formula	symmetry	case	functional	calculated smallest direct gap [eV]	observed
WSSe	-	sheet, +1.2% biaxial strain in its plane	GFN1-xTB (tight binding)	1.910	-
TiHfO4	Cmmm	-	HSE06	3.872	-
In2AlP3	P3m1	+1% biaxial strain in the (11-20) plane	PBEsol	0.810	-
Sc2CS	R3m	on the lattice of In2CS	PBEsol	0.821	-
PbBrI	F-43m	at 4 GPa	optB88-vdW	2.448	-
Sr2Br3I	P-6m2	-	GW (G0W0 from LDA)	5.288	-
germanium selenide (GeSe)	-	freestanding sheet, +1.6% uniaxial strain along a shortest lattice vector	LDA	0.877	-
Mg2ZnO3	P3m1	-0.8% biaxial strain in the (0001) plane	HSE06@PBE	3.837	-
Cd4STe3	Pmm2	on the lattice of Hg4STe3	PBE0	2.027	-
arsenic(III) sulfide (As2S3)	-	freestanding sheet, +2% uniaxial strain in its plane, at right angles to a shortest lattice vector	HSE06@PBE	3.028	-
SnTi2O6	C2	-	PBEsol	3.615	-
Ba2ZrSnO6	P4/mmm	+1.2% biaxial strain in the (110) plane	HSE06@PBE	5.235	unstrained BaZr0.5Sn0.5O3 (alloy, Pm-3m): band gap 4.2 eV (UV-vis diffuse reflectance at room temperature)